Mg4GeSiO8 (P3m1), +3% biaxial strain in the (0001) plane; MACE-MPA-0 (machine-learned potential); atomic volume: 12 Å³ per atom
fcc calcium (Fm-3m); DFT (LDA); atomic volume: 38 Å³ per atom [observed: volume = 43.63 Å³/atom (299 K, diffraction)]
rock-salt PbSe (Fm-3m), -1% uniaxial strain along [111]; WC; atomic volume: 28 Å³ per atom [observed: unstrained PbSe (Fm-3m): volume = 28.45 Å³/atom (120 K, diffraction)]
TiTaNbIr9 (P4mm); DFT-r2SCAN; atomic volume: 15 Å³ per atom
Mg3ZnSeTe3 (R3m); AM05; atomic volume: 31 Å³ per atom
KB12Si (P4/mmm); DFT-PBEsol; atomic volume: 10 Å³ per atom
lanthanum scandate (P3m1); MACE-MPA-0 (machine-learned potential); atomic volume: 14 Å³ per atom [observed: LaScO3 (Pnma): volume = 13.31 Å³/atom (diffraction)]
Sn4C3Ge (R3m), +2.4% biaxial strain in the (0001) plane; rev-vdW-DF2; atomic volume: 20 Å³ per atom
BaSrHf2O6 (P4/mmm), +1% uniaxial strain along [110]; DFT-PBEsol; atomic volume: 14 Å³ per atom
Li2La2V3O10 (I4/mmm); PBE+U; atomic volume: 12 Å³ per atom
ilmenite TiFeO3 (R-3); PET-OMat-S (machine-learned potential); atomic volume: 11 Å³ per atom [observed: volume = 10.53 Å³/atom (diffraction)]
ordered Ge0.25Si0.75 (Cmcm); DFT-r2SCAN; atomic volume: 21 Å³ per atom
Si3GeSn2 (Imm2), +2% biaxial strain in the (001) plane; MACE-MPA-0 (machine-learned potential); atomic volume: 26 Å³ per atom
Al2PSb (R3m); revPBE+D3(BJ); atomic volume: 24 Å³ per atom
rutile-type zinc fluoride; DFT-PBE; atomic volume: 12 Å³ per atom [observed: volume = 11.55 Å³/atom (diffraction)]
rutile titanium dioxide (P42/mnm), +4.5% uniaxial strain along [110]; DFT-r2SCAN; atomic volume: 11 Å³ per atom [observed: unstrained TiO2 (P42/mnm): volume = 10.39 Å³/atom (diffraction)]